monoclinic H2LuO2ScSe2 (Pm); B3PW91 (remark: doubtful: it includes the strain energy of another functional's geometry); ΔE_mix vs. P21/m LuHOSe and P21/m ScHOSe 7.012 meV/atom
tetragonal AgHfPt6 (P4/mmm); DFT (LDA); DOS within ~0.4 eV of EF 0.790 states/eV per atom
tetragonal potassium uranate (K2UO4) (I4/mmm), (001) face, 19.8 Å thick; HSE12; computed bandgap 4.57 eV
monoclinic HfPtSe3Te (Cm), two-dimensional structure, 2 ML; HSE06+D3(BJ); computed lowest direct bandgap 0.638 eV
Hf2RuSi2 (C2/m), (010) surface, 8.0 Å film; optPBE-vdW; DOS within ~0.2 eV of EF 0.831 states/eV per atom
AlB2-type hafnium diboride(11-20) slab (P6/mmm), 6.3 Å thick; DFT-PBEsol; DOS within ~0.2 eV of EF 0.365 states/eV per atom
orthorhombic CsH2O2P (Pnma); DFT-r2SCAN; V/N 18.5 Å³/atom; vs measured: volume = 18.31 Å³/atom (298 K, diffraction)
trigonal F6NiRh (P312), neutral H at an interstitial site, 24-atom supercell, referenced to the pure elements; DFT-r2SCAN; E_f -1.17 eV